First-principles data

compound	symmetry	system	method	remark	result	experiment
L12 MnNi₃	Pm3̄m, No. 221	(001)-plane biaxial strain: +1.6%	r²SCAN	-	theoretical density 8.473 g/cc; average nearest-neighbor distance ⟨dNN⟩ 2.507 angstrom; distance from nickel to the closest atom in its first coordination shell 2.507 angstrom; longest Ni bond length in the first coordination shell 2.549 angstrom; lattice strain perpendicular to the (001) planes -1.800 %	-
TaTiZnGa	I4̄m2, No. 119	-	PET-MAD-S 1.6 (machine-learned potential)	-	lowest zone-centre optic mode frequency (negative when imaginary) 136.6 cm⁻¹	-
gallium orthoniobate (GaNbO₄)	C2/m, No. 12	-	vdW-DF-cx	doubtful: it includes the strain energy of another functional's geometry	heat of formation -2.5 eV/atom	-
LaYNi₄In₂	P6̄m2, No. 187	-	PET-OMat-S (machine-learned potential)	-	bulk elastic modulus 82 GPa	-
ordered Li₂Te₀.₅Se₀.₅S₂	C2/m, No. 12	-	r²SCAN	-	calculated band-gap energy 1.3 eV	-
Pt₅SnP	P4/mmm, No. 123	-	HSEsol	without LO-TO splitting	highest optical phonon frequency at Γ 368 cm⁻¹	-
PtAl	P4/nmm, No. 129	-	r²SCAN	-	intrinsic resistivity at 300 K 7 micro-ohm cm	PtAl (cubic chiral B20 (FeSi type), P213): resistivity 51 μΩ cm (single crystal, 300 K, electrical transport)
ordered LaIn₀.₅Al₀.₅	Fm3̄m, No. 225	-	rMS-RPBEl	-	volume per atom 29 Å³/atom	-
WIr3	Pm-3m	-	HISS	-	electronic density of states near the Fermi level (within about 0.2 eV) 0.481 states/eV per atom; average Fermi velocity 5.796 10⁵ m/s	-
B₅Bi₂As₂Sb	R3m, No. 160	+2% biaxial strain in (0001), no Poisson relaxation	r²SCAN	-	lowest zone-centre optic mode frequency (negative when imaginary) 51.41 cm⁻¹	-
GaAl₂As₃	Immm, No. 71	-	GFN1-xTB (tight binding)	without LO-TO splitting	highest optical phonon frequency at Γ 242 cm⁻¹	-
HfNb₂MoO₆	R3, No. 146	-	PET-OMat-S (machine-learned potential)	doubtful: it relaxed to a cell whose proportions differ from the given one's by over 8%; without LO-TO splitting	highest optical phonon frequency at Γ 531 cm⁻¹	-
CaYCuAl	F-43m	-	PET-OMat-S (machine-learned potential)	-	arithmetic mean of the Voigt and Reuss shear moduli 25.88 GPa; Young's modulus (Voigt–Reuss–Hill average) 66.74 GPa; elastic stiffness c11 70.82 GPa; elastic stiffness c12 43.80 GPa; elastic stiffness c44 39.92 GPa; Poisson's ratio νH in the Hill approximation 0.289	-
Na2Ca2AsP	P-4m2	-	r²SCAN	-	volume per atom 27 Å³/atom	-
Ag₂IrNiCu₂Al₂	P4̄m2, No. 115	-	PET-OMat-S (machine-learned potential)	without LO-TO splitting	highest optical phonon frequency at Γ 263 cm⁻¹	-
Y₂In₂AlN₅	R3̄m, No. 166	applied [0001]–[112̄0] shear of +1.5%	GGA-PBEsol	without LO-TO splitting	highest optical phonon frequency at Γ 623 cm⁻¹	-